Simulation summary

BEEF-vdW run on AuIn3As2S2 (P-4m2) (remark: without LO-TO splitting) finished: top optical phonon = 259 cm⁻¹
MS2 run on Lu2YAlO6 (R-3, No. 148) (remark: doubtful: it includes the strain energy of another functional's geometry) finished: energy of formation = -3.46 eV per atom
DFT-LDA run on Si5CSn4 (R3m), at 1.5 GPa finished: density of states within about 0.2 eV of the Fermi level = 0.080 states/eV per atom
rVV10+SOC run on Mg4CrSTe4 (I-4, No. 82) finished: net moment = 0.40 μB per atom
r2SCAN+D3(BJ) run on ordered PtS1.25Te0.75 (Pm, No. 6), shear strain of +4.5% between the [100] and [010] directions finished: mean distance to the nearest neighbour = 2.459 Å, shortest distance from Te to its first shell of neighbours = 2.608 Å, longest distance from Te to its first shell of neighbours = 2.648 Å
r2SCANh run on GeSeS (P2/m, No. 10) (remark: doubtful: the k-points may have missed a band edge, or a crossing of bands) finished: theoretical band gap = 0.37 eV
DFT (PBEsol) run on Gd2Pt5Si2 (P4/mmm, No. 123) finished: volume = 17.0 Å³ per atom
PET-OMat-S (machine-learned potential) run on NiAuCo3In (P-6m2) (remark: without LO-TO splitting) finished: top optical phonon = 255 cm⁻¹
HISS run on CaCd (Pnma, No. 62) finished: bulk modulus = 29 GPa
GLLB-SC run on MgZn3Hg2S2Se4 (Cm, No. 8) finished: hole mass (harmonic mean over directions) = 0.304 m_e
r2SCAN meta-GGA run on Ba2WO5 (Pnma, No. 62), +1.5% biaxial strain parallel to (001) finished: energy relative to the unstrained cell = 2.765 meV/atom, mean in-plane stress, positive in tension = 2.103 GPa
PET-OMat-S (machine-learned potential) run on MnNiCu5 (Cm, No. 8) (remark: not the ground state) finished: volume = 11.9 Å³ per atom
PET-OMat-S (machine-learned potential) run on C15 TiCo2 (Fd-3m, No. 227) finished: volume = 12.2 Å³ per atom [measured: volume 12.55 Å³/atom (diffraction)]
HSE06 hybrid DFT run on Ta5Cr4Mo (P4/mmm, No. 123) finished: lowest optical phonon at the zone centre (negative if imaginary) = -35.32 cm⁻¹
rev-vdW-DF2 run on InGa2N2Sb (P3m1) finished: density of states within about 0.2 eV of the Fermi level = 0.197 states/eV per atom, elastic constant C11 = 120.7 GPa, elastic constant C12 = 67.56 GPa, elastic constant C13 = 13.84 GPa, elastic constant C33 = 39.12 GPa, elastic constant C44 = -2.75 GPa
WC run on ordered W0.5Mo0.5 (Cmm2, No. 35) finished: volume = 15.7 Å³ per atom
DFT (PBEsol) run on AgTeS2 (Pmn21, No. 31), (010) plane strained biaxially by +2%, remaining dimensions unchanged finished: energy relative to the unstrained cell = 3.550 meV/atom, mean in-plane stress, positive in tension = 1.174 GPa
DFT (PBEsol) run on Li2SrPH (Cmcm, No. 63) finished: energy of formation = -0.78 eV per atom
vdW-DF-cx run on Re4Fe2PtPd3 (P4mm), on the lattice of Re4Fe2PtNi3 finished: density of states within about 0.2 eV of the Fermi level = 0.975 states/eV per atom, spin polarisation near the Fermi level = 6.39 %, largest spin moment on one atom = 1.404 μB
DFT (PBEsol) run on Fe4CoNi15 (P4/mmm, No. 123) (remark: without LO-TO splitting) finished: top optical phonon = 289 cm⁻¹
DFT-LDA run on FeCo3N (Pm-3m, No. 221), uniaxial strain ∥ [110]: +1.2% finished: theoretical band gap = 0.00 eV
SG4 run on Sc5Co4Cu (P4/mmm) finished: volume = 15.0 Å³ per atom
SOGGA run on CaPt2GaSn (P4/nmm, No. 129) finished: density of states within about 0.2 eV of the Fermi level = 0.505 states/eV per atom
GW (G0W0@r2SCAN) run on Cu3AuS2 (R32, No. 155) (remark: doubtful: the step to a band edge, which was taken from another method's bands, may not hold here) finished: theoretical band gap = 1.43 eV